First-principles data

When LiRuGa2 (Fm-3m) is measured, the volume is 14.03 Å³/atom (diffraction).
Q: What does revTPSS give for LiRuGa₂ (Fm3̄m)?
A: The average volume per atom is 13.3 A^3/atom.